Computed values

anatase TiO2
functional: vdW-DF-cx
calculated energy band gap: 2.04 eV
measured: band gap = 3.2 eV (anatase, bulk value)

HfTaC2 [P-6m2]
functional: r2SCAN meta-GGA
mass density: 11.55 g cm⁻³
average nearest-neighbor distance: 2.171 Å
a-axis lattice constant: 3.760 Å
c: 4.503 Å
⟨dNN⟩ (Ta site, 4-fold coordination): 2.191 Å
measured: Ta0.5Hf0.5C (alloy, rock salt, Fm-3m): density = 13.6 g/cm³ (X-ray diffraction)

B2AsSb [R3m]
functional: GGA-PBEsol
lowest zone-center optical phonon frequency (negative if imaginary): 110.1 cm^-1
lattice thermal conductivity (κxx + κyy + κzz)/3 at 300 K: 284.3 W/m-K
κ_lat ⊥ c at 300 K: 330.6 W/m-K
lattice thermal conductivity κL along c at 300 K: 191.6 W/m-K
direction-averaged lattice contribution to the thermal conductivity at 300 K with every element isotopically pure: 354.2 W/m-K

zinc-blende AlP, (001)-plane biaxial strain: +1.5%
functional: GGA-PBEsol
lowest zone-center optical phonon frequency (negative if imaginary): 425.5 cm^-1
lattice thermal conductivity (κxx + κyy + κzz)/3 at 300 K: 85.73 W/m-K
κ_lat ⊥ c at 300 K: 87.93 W/m-K
lattice thermal conductivity κL along c at 300 K: 81.35 W/m-K
direction-averaged lattice contribution to the thermal conductivity at 300 K with every element isotopically pure: 85.73 W/m-K
measured: unstrained AlP (F-43m): thermal conductivity = 0.9 W/(cm K) (300 K); unstrained AlP (cubic, F-43m): thermal conductivity = 92 W/(m K); unstrained AlP (zincblende, F-43m): thermal conductivity = 90 W/(m K) (298 K)

InAl3P4 [P-4m2], cell parameters taken from InGa3P4
functional: r2SCAN+D3(BJ)
harmonic mean of the directional hole effective masses: 0.338 mₑ

bcc Ta, (001)-plane biaxial strain: +3%
functional: GGA-PBE
volume: 18.7 Å³/atom
measured: unstrained Ta (Im-3m): volume = 18.01 Å³/atom (diffraction)

cubic LaH2, under 10 GPa pressure
functional: DFT-LDA
calculated energy band gap: 0.00 eV
measured: LaH2 (Fm-3m) at ambient pressure: band gap = 0 eV (a metal, no gap)

GaAs, under uniaxial strain of -1% in the [110] direction
functional: Tersoff (force field)
strain-induced change in total energy: 0.717 meV per atom
σ_uniaxial (tensile > 0): -1.021 GPa

Ge2SiC [P-4m2]
functional: GFN1-xTB (tight binding)
calculated energy band gap: 0.00 eV

NaZnGe [P4/nmm]
functional: GGA-PBE
volume: 20.9 Å³/atom

Sr4H4BrCl3 [I4mm]
functional: PET-OMAD-S (machine-learned potential)
Hill shear modulus: 24.26 GPa
Hill-averaged Young's modulus: 60.66 GPa
maximum zone-centre vibrational frequency of the computational cell: 965.7 cm^-1
ΔH_mix relative to SrHCl (P4/nmm) and SrHBr (P4/nmm): 5.549 meV per atom
Poisson's ratio (Voigt–Reuss–Hill average): 0.250
speed of sound (longitudinal, polycrystalline): 4.335 km/s

AlCu3 [P-6m2], on the lattice of NiCu3
functional: GGA-PBE
density of states N(E) averaged over approximately EF ± 0.2 eV: 0.262 states/eV per atom
mean Fermi speed: 7.943 10⁵ m/s

antifluorite Li2S, under 10 GPa pressure
functional: GGA-PBE
volume: 13.0 Å³/atom
measured: Li2S (Fm-3m) at ambient pressure: volume = 15.62 Å³/atom (diffraction)

Ga3AlAs4 [P-4m2]
functional: HSE06@PBE
calculated energy band gap: 1.57 eV
measured: Ga0.75Al0.25As (alloy, F-43m): band gap = 1.81 eV (film, 300 K, direct, reflectivity)

YCo2Si2 [I4/mmm]
functional: PET-OMAD-S (machine-learned potential)
volume: 14.2 Å³/atom

AlB2-type TiB2 [P6/mmm]
functional: GGA-PBE
remark: without LO-TO splitting
highest-frequency Γ mode without LO–TO splitting: 881 cm^-1

CaAl2S4 [I-4]
functional: PET-OMat-S (machine-learned potential)
remark: doubtful: it relaxed to a cell whose proportions differ from the given one's by over 8%; without LO-TO splitting
highest-frequency Γ mode without LO–TO splitting: 451 cm^-1

SiGe [P-6m2], (0001)-plane biaxial strain: +2.4%
functional: r2SCAN meta-GGA
a-axis lattice constant: 3.999 Å
c: 6.417 Å
mass density: 3.763 g cm⁻³
average nearest-neighbor distance: 2.405 Å
shortest Ge–neighbor distance in the first coordination shell: 2.439 Å
longest Ge–neighbour distance in the first coordination sphere: 2.477 Å

SiO2 [Cc]
functional: HSE06@PBE
calculated energy band gap: 7.53 eV
measured: SiO2 (amorphous, fused silica): band gap = 9.0 eV (298 K)

TiZr2N3 [I4/mmm]
functional: GGA-PBEsol
enthalpy of formation: -1.87 eV atom⁻¹

B1 TiC
functional: r2SCAN meta-GGA
room-temperature resistivity: 11.7 uOhm cm
measured: resistivity = 68 μΩ cm (face-centred cubic, 298 K)

blue gold (AuIn2), under 8 GPa pressure
functional: GGA-PBEsol
room-temperature resistivity: 5.3 uOhm cm
measured: AuIn2 (Fm-3m) at ambient pressure: resistivity = 6.3 μΩ cm (273 K)

calcite CaCO3 [R-3c]
functional: GGA-PBE
conduction-band effective mass: 1.81 mₑ

MgZnO2 [P-4m2], +2% biaxial strain parallel to (100), zero out-of-plane strain
functional: SCAN
conduction-band effective mass: 0.28 mₑ

MgGeN2 [R-3m], (0001)-plane biaxial strain: +3%
functional: PW91
harmonic mean of the directional hole effective masses: 0.475 mₑ
strain-induced change in total energy: 25.89 meV per atom
mean in-plane stress σ∥ (positive = tensile): 13.54 GPa

Si2GeSn [Pmm2]
functional: DFT-LDA
volume: 23.4 Å³/atom

LaZn [Pm-3m]
functional: GGA-PBEsol
mass density: 6.761 g cm⁻³
average nearest-neighbor distance: 3.194 Å
a-axis lattice constant: 3.688 Å
⟨dNN⟩ (Zn site, 8-fold coordination): 3.194 Å
measured: a = 3.76 Å (diffraction)

rock-salt NbC [Fm-3m], +2.4% uniaxial strain along [110]
functional: PET-OMAD-S (machine-learned potential)
lowest zone-center optical phonon frequency (negative if imaginary): 503.0 cm^-1

ZnSe
functional: AM05
harmonic mean of the directional hole effective masses: 0.230 mₑ
measured: hole mass = 0.6 m_e (density-of-states)

hcp Hf [P63/mmc]
functional: GGA-PBEsol
volume: 21.5 Å³/atom
measured: volume = 22.38 Å³/atom (diffraction)

ZrSi2N3 [P-3m1]
functional: PET-OMat-S (machine-learned potential)
remark: without LO-TO splitting
highest-frequency Γ mode without LO–TO splitting: 659 cm^-1

WZrTi2N2 [Amm2]
functional: PBEsol+SOC
density of states N(E) averaged over approximately EF ± 0.2 eV: 0.548 states/eV per atom